{"compound": "CaMgF4", "space_group": "Cmmm", "system": "+3.6% uniaxial strain along [100], other dimensions held", "method": "DFT (PBE)", "remark": "without LO-TO splitting", "ω_max(Γ) [cm-1]": 437}
{"compound": "rock-salt TiN", "space_group": "Fm-3m", "system": "-4.5% biaxial strain in the (001) plane", "method": "DFT (PBE)", "remark": "without LO-TO splitting", "ω_max(Γ) [cm-1]": 652}
{"compound": "Ga₂AlAs₂Sb", "space_group": "P3m1", "system": "ε_[112̄0] = +1%, uniaxial", "method": "DFT (PBEsol)", "remark": "without LO-TO splitting", "ω_max(Γ) [cm-1]": 329}
{"compound": "GaAlSb₂", "space_group": "P3m1", "method": "DFT (PBEsol)", "remark": "without LO-TO splitting", "ω_max(Γ) [cm-1]": 323}
{"compound": "TiSi", "space_group": "Cmmm", "system": "ε_[010] = +2%, uniaxial", "method": "DFT (PBEsol)", "remark": "without LO-TO splitting", "ω_max(Γ) [cm-1]": 365}
{"compound": "IrNiSi₄", "space_group": "R3̄m", "method": "MACE-MPA-0 (machine-learned potential)", "remark": "without LO-TO splitting", "ω_max(Γ) [cm-1]": 348}
{"compound": "SiGe", "space_group": "Pmm2", "system": "(001) biaxial strain, ε = -1.5%", "method": "DFT (LDA)", "remark": "without LO-TO splitting", "ω_max(Γ) [cm-1]": 482, "expt.": "Si0.5Ge0.5 (diamond-type random alloy, Fd-3m): highest zone-centre phonon = 490 cm⁻¹ (film, 300 K, Raman scattering)"}
{"compound": "Al3In", "space_group": "Pm-3m", "system": "-0.75% biaxial strain in the (111) plane", "method": "MACE-MPA-0 (machine-learned potential)", "remark": "without LO-TO splitting", "ω_max(Γ) [cm-1]": 225}
{"compound": "β-InSe", "space_group": "P6₃/mmc", "method": "PBE+D3(BJ)", "remark": "without LO-TO splitting", "ω_max(Γ) [cm-1]": 223, "expt.": "highest zone-centre phonon = 227 cm⁻¹ (micro-Raman at room temperature)"}
{"compound": "anhydrite (CaSO4)", "space_group": "Cmcm", "system": "+0.5% biaxial strain in the (100) plane", "method": "DFT (PBEsol)", "remark": "without LO-TO splitting", "ω_max(Γ) [cm-1]": 1100, "expt.": "unstrained CaSO4 (Cmcm): highest zone-centre phonon = 1160 cm⁻¹ (Raman)"}
{"compound": "MgZnSnO₄", "space_group": "Imma", "method": "SevenNet-0 (machine-learned potential)", "remark": "without LO-TO splitting", "ω_max(Γ) [cm-1]": 608}
{"compound": "wurtzite BP", "space_group": "P6₃mc", "system": "at a pressure of 10 GPa", "method": "WC", "remark": "without LO-TO splitting", "ω_max(Γ) [cm-1]": 864, "expt.": "BP (zinc blende, F-43m) at ambient pressure: highest zone-centre phonon = 794 cm⁻¹ (300 K, Raman scattering)"}
{"compound": "Al3GaN4", "space_group": "Pm-3m", "method": "PET-OMat-S (machine-learned potential)", "remark": "without LO-TO splitting", "ω_max(Γ) [cm-1]": 658}
{"compound": "cubic SrTiO₃", "space_group": "Pm3̄m", "system": "(110) biaxial strain, ε = -2.4%", "method": "DFT (PBE)", "remark": "without LO-TO splitting", "ω_max(Γ) [cm-1]": 565, "expt.": "unstrained SrTiO3 (cubic perovskite, Pm-3m): highest zone-centre phonon = 546 cm⁻¹ (earlier experimental reports)"}
{"compound": "ReSSe", "space_group": "P3̄m1", "method": "PBE+D3(BJ)", "remark": "without LO-TO splitting", "ω_max(Γ) [cm-1]": 378}
{"compound": "Cd5HgSe2Te4", "space_group": "P3m1", "method": "Stillinger-Weber (force field)", "remark": "without LO-TO splitting", "ω_max(Γ) [cm-1]": 238}